Simulation summary

compound	space group	theory	remark	result	experimental value
VCoGe	#62	DFT-r2SCAN	-	maximum local moment m_max 1.51 μ_B; magnetization 0.00 T; Fermi-level spin polarization magnitude 0.00 %; min(E_non-FM) − EFM -36 meV per magnetic atom	-
InMo(BO3)2	#148	r2SCAN+U	-	maximum local moment m_max 1.83 μ_B; magnetization 0.00 T; min(E_non-FM) − EFM -1 meV per magnetic atom	-
NiAs-type vanadium monotelluride	#194	r2SCANh	-	maximum local moment m_max 2.63 μ_B; magnetization 0.00 T; min(E_non-FM) − EFM -121 meV per magnetic atom	-
WFe2Zn	#225	DFT-r2SCAN	-	maximum local moment m_max 2.41 μ_B; magnetization 0.00 T; Fermi-level spin polarization magnitude 0.00 %; min(E_non-FM) − EFM -315 meV per magnetic atom	-
manganese aluminum germanide	#44	DFT-r2SCAN	-	maximum local moment m_max 2.90 μ_B; magnetization 0.00 T; Fermi-level spin polarization magnitude 0.00 %; min(E_non-FM) − EFM -184 meV per magnetic atom	MnAlGe (P4/nmm): ordered moment 1.4 μB (powder, for Mn, neutron diffraction), saturation magnetisation 0.36 T
TlSr2Sm2Ni2O9	#42	DFT-r2SCAN	4f moments left out	maximum local moment m_max 1.23 μ_B; magnetization 0.00 T; Fermi-level spin polarization magnitude 0.00 %; min(E_non-FM) − EFM -5 meV per magnetic atom	-
NiMn5O12	Cmmm	r2SCAN+U	-	maximum local moment m_max 2.52 μ_B; magnetization 0.00 T; min(E_non-FM) − EFM -27 meV per magnetic atom	-
Fe8Sn	#148	DFT-r2SCAN	-	maximum local moment m_max 2.80 μ_B; magnetization 2.14 T; Fermi-level spin polarization magnitude 33 %; min(E_non-FM) − EFM 250 meV per magnetic atom	-
Ti16Co13	I-43m	DFT-r2SCAN	-	maximum local moment m_max 1.44 μ_B; magnetization 0.00 T; Fermi-level spin polarization magnitude 0.00 %; min(E_non-FM) − EFM -5 meV per magnetic atom	-
Pb2FeRuO6	#146	DFT-HSE06	-	maximum local moment m_max 3.94 μ_B; magnetization 0.00 T; min(E_non-FM) − EFM -65 meV per magnetic atom	-
CrMo7Te16	#187	r2SCAN+rVV10	the magnetic order is undecided	maximum local moment m_max 2.37 μ_B; magnetization 0.00 T; min(E_non-FM) − EFM 0.0 meV per magnetic atom	-
LiSr2As	#160	r2SCAN+rVV10	-	maximum local moment m_max 0.06 μ_B; magnetization 0.00 T; Fermi-level spin polarization magnitude 0.00 %; min(E_non-FM) − EFM -48 meV per magnetic atom	-
Na2GdYSe4	#166	DFT-r2SCAN	-	maximum local moment m_max 6.99 μ_B; magnetization 0.00 T; min(E_non-FM) − EFM -2 meV per magnetic atom	-
LiTiAl2	#139	DFT-r2SCAN	-	maximum local moment m_max 0.86 μ_B; magnetization 0.00 T; Fermi-level spin polarization magnitude 0.00 %; min(E_non-FM) − EFM -39 meV per magnetic atom	-
Mn3HF5	#65	r2SCAN+U	-	maximum local moment m_max 4.27 μ_B; magnetization 0.00 T; min(E_non-FM) − EFM -29 meV per magnetic atom	-
LiMnRu8	P-6m2	DFT-r2SCAN	-	maximum local moment m_max 3.42 μ_B; magnetization 0.00 T; Fermi-level spin polarization magnitude 0.00 %; min(E_non-FM) − EFM -223 meV per magnetic atom	-
NiIr3	#221	DFT-r2SCAN	-	maximum local moment m_max 0.94 μ_B; magnetization 0.51 T; Fermi-level spin polarization magnitude 10 %; min(E_non-FM) − EFM 27 meV per magnetic atom	-
Li2V3Se4	#164	DFT-r2SCAN	-	maximum local moment m_max 2.46 μ_B; magnetization 0.00 T; min(E_non-FM) − EFM -157 meV per magnetic atom	-
GaVO3	#148	r2SCAN+U	-	maximum local moment m_max 1.50 μ_B; magnetization 0.00 T; min(E_non-FM) − EFM -18 meV per magnetic atom	-
K2N	#69	optB86b-vdW	the magnetic order is undecided	maximum local moment m_max 0.13 μ_B; magnetization 0.04 T; Fermi-level spin polarization magnitude 10 %	-
Ba4FeZnN2	P4/mmm	DFT-r2SCAN	the magnetic order is undecided	maximum local moment m_max 2.55 μ_B; magnetization 0.15 T; Fermi-level spin polarization magnitude 19 %; min(E_non-FM) − EFM 1 meV per magnetic atom	-
Ta4C3SCl	#156	DFT-r2SCAN	the magnetic order is undecided	maximum local moment m_max 0.13 μ_B; magnetization 0.02 T; Fermi-level spin polarization magnitude 8 %; min(E_non-FM) − EFM 0.6 meV per magnetic atom	-
W2Mn3Si	#194	DFT-r2SCAN	-	maximum local moment m_max 1.90 μ_B; magnetization 0.00 T; Fermi-level spin polarization magnitude 0.00 %; min(E_non-FM) − EFM -23 meV per magnetic atom	-
TiTaO4	#14	r2SCAN+U	-	maximum local moment m_max 0.69 μ_B; magnetization 0.00 T; min(E_non-FM) − EFM -4 meV per magnetic atom	-
BaCaFeN2	#12	DFT-r2SCAN	-	maximum local moment m_max 2.49 μ_B; magnetization 0.00 T; min(E_non-FM) − EFM -344 meV per magnetic atom	-
AgUS3	R3c	DFT-r2SCAN	-	maximum local moment m_max 1.26 μ_B; magnetization 0.00 T; min(E_non-FM) − EFM -9 meV per magnetic atom	-
V4P3N	P63/mmc	DFT-r2SCAN	the magnetic order is undecided	maximum local moment m_max 0.25 μ_B; magnetization 0.00 T; Fermi-level spin polarization magnitude 0.00 %; min(E_non-FM) − EFM 0.0 meV per magnetic atom	-
titanium(III) oxide	#61	r2SCAN+U	the magnetic order is undecided	maximum local moment m_max 0.66 μ_B; magnetization 0.00 T; min(E_non-FM) − EFM -13 meV per magnetic atom	-
K2Au	#225	DFT-r2SCAN	-	maximum local moment m_max 0.07 μ_B; magnetization 0.07 T; Fermi-level spin polarization magnitude 33 %	-
GaCrVO4F	#12	r2SCAN+U	-	maximum local moment m_max 2.45 μ_B; magnetization 0.00 T; min(E_non-FM) − EFM -1 meV per magnetic atom	-
Sc3Ni2Os4	#63	DFT-r2SCAN	the magnetic order is undecided	maximum local moment m_max 0.47 μ_B; magnetization 0.04 T; Fermi-level spin polarization magnitude 16 %; min(E_non-FM) − EFM 0.0 meV per magnetic atom	-
Ba4SrFeTa2O12	#8	r2SCAN+U	the magnetic order is undecided	maximum local moment m_max 3.10 μ_B; magnetization 0.15 T; min(E_non-FM) − EFM 0.0 meV per magnetic atom	-